Calculated properties

Formula & Symmetry & Case & Theory & Remark & Result & observed \\
\hline
trigonal GaCo3Fe2 & P-3m1, No. 164 & - & r2SCAN & - & root-mean-square Fermi speed ⟨v_F²⟩^(1/2) 8.06 10⁵ m/s; unscreened plasma frequency along a 5.62 eV; plasma frequency along the b axis 5.62 eV; plasma frequency ωp along c 4.85 eV & - \\
(1 0 0) cubic Sb4SiSe8 surface & F-43m, No. 216 & - & r²SCAN+rVV10 & - & surface energy 0.23 J m⁻² & - \\
NdBrF2 & R-3m & - & HSE06 & 4f levels left out & computed direct gap Eg^dir 6.24 eV & - \\
tetragonal MnSr2Si2O7 & P-421m, No. 113 & - & r²SCAN+U+rVV10 & - & average volume per atom 14.1 Å^3/atom & volume 14.21 Å³/atom (293 K, diffraction) \\
Mo3Rh4 & Immm & - & r2SCAN & - & modulus of rigidity (G) 140 GPa; elastic modulus (E) 362 GPa & - \\
KNbO3 & Amm2 & - & HSE06 & - & computed direct gap Eg^dir 4.36 eV; computed band-gap energy (incl. SOC) 3.42 eV & - \\
cubic SrSi2 & P4332, No. 212 & - & r2SCAN & - & net magnetization 0.00 μ_B/atom & - \\
orthorhombic Pa2LaO6 & Immm, No. 71 & - & HSE06 & - & average volume per atom 13.8 Å^3/atom & - \\
monoclinic ZrHf5N5 & C2/m, No. 12 & - & r²SCANh & - & mass density 12.57 g/cm^3; energy relative to competing phases 63 meV atom⁻¹ & - \\
La2SiO5 & P21/c & - & HSE06 & - & computed Eg 6.21 eV & optical gap 4.94 eV (undoped, indirect Tauc plot, diffuse reflectance) \\
orthorhombic CdBa2P2 & Cmc21, No. 36 & - & r2SCAN & - & net magnetization 0.00 μ_B/atom & - \\
(1 1 2) monoclinic MnNiBi2O6 surface & C2/c, No. 15 & - & r²SCAN+U & - & surface energy 1.02 J m⁻² & - \\
monoclinic La2C3N6 & C2/c, No. 15 & - & DD-RSH-CAM with spin-orbit coupling & - & computed excess of the smallest direct bandgap over the fundamental bandgap at the DD-RSH-CAM level 0.37 eV & - \\
triclinic Sm2Se3O9 & P-1, No. 2 & - & r2SCAN & 4f moments left out & net magnetization 0.00 μ_B/atom & - \\
monoclinic GaZnAgS3 & Cm, No. 8 & - & HSE06 & - & computed direct gap Eg^dir 1.93 eV; computed band-gap energy (incl. SOC) 1.88 eV; mass density 4.43 g/cm^3; energy relative to competing phases 22 meV atom⁻¹ & - \\
(1 2 0) tetragonal ordered CdTe0.2S0.8 surface & I-4, No. 82 & - & r2SCAN & - & IP 6.01 eV & - \\
tetragonal Ba6As3O2 & I4/mmm, No. 139 & - & r²SCAN+rVV10 & - & bulk modulus B0 41 GPa & - \\
Sc5Ag3 & P4/mmm & - & r2SCAN & - & computed Eg 0.00 eV & - \\
orthorhombic MoZnTeO6 & P21212, No. 18 & - & r²SCAN+D4 & - & exfoliation energy without dispersion correction 14.4 meV Å⁻² & - \\
orthorhombic ZrBaTe3 & Pnma, No. 62 & - & r²SCAN+rVV10 & - & formation energy -1.48 eV atom⁻¹ & - \\
orthorhombic CdLaCsTe3 & Cmcm, No. 63 & - & HSE06+D3 & - & average volume per atom 37.0 Å^3/atom & volume 39.28 Å³/atom (293 K, diffraction) \\
(1 0 2) orthorhombic Ba3B2N4 surface & P212121, No. 19 & - & r²SCAN+rVV10 & - & surface energy 0.74 J m⁻² & - \\
monoclinic In2Li2GeSe6 & Cc, No. 9 & - & r2SCAN & - & net magnetization 0.00 μ_B/atom & - \\
skutterudite IrAs3 & - & - & r2SCAN & - & modulus of rigidity (G) 97 GPa; elastic modulus (E) 238 GPa & - \\
cubic Pd & Fm-3m, No. 225 & face: (1 1 1) & RPBE & on (111) & DFT-RPBE potential of zero charge (pzc) 0.37 V; double-layer capacitance (RPBE) 12.6 μF/cm² & - \\
orthorhombic TaZn2N3 & Pmc21, No. 26 & - & r²SCAN+rVV10 & - & average volume per atom 12.7 Å^3/atom & - \\
orthorhombic AgLaAs2 & Pbcm, No. 57 & - & r2SCAN & - & modulus of rigidity (G) 41 GPa; elastic modulus (E) 105 GPa & - \\
LaIn15Te8Se16 & P1 & no spin & HSEsol & - & formation energy -0.62 eV atom⁻¹ & - \\
orthorhombic HfSbTe & Immm, No. 71 & - & r2SCAN & - & net magnetization 0.00 μ_B/atom & - \\
(1 1 0) orthorhombic GaV4N2 surface & Cmcm, No. 63 & - & r2SCAN & - & work function φ 3.79 eV & - \\
Mg2SiO4 & Fd-3m & (310) surface & r2SCAN & - & surface energy 1.81 J m⁻² & - \\
As2TeS6 & C2/m & - & r²SCAN+D4 & - & formation energy 0.07 eV atom⁻¹ & - \\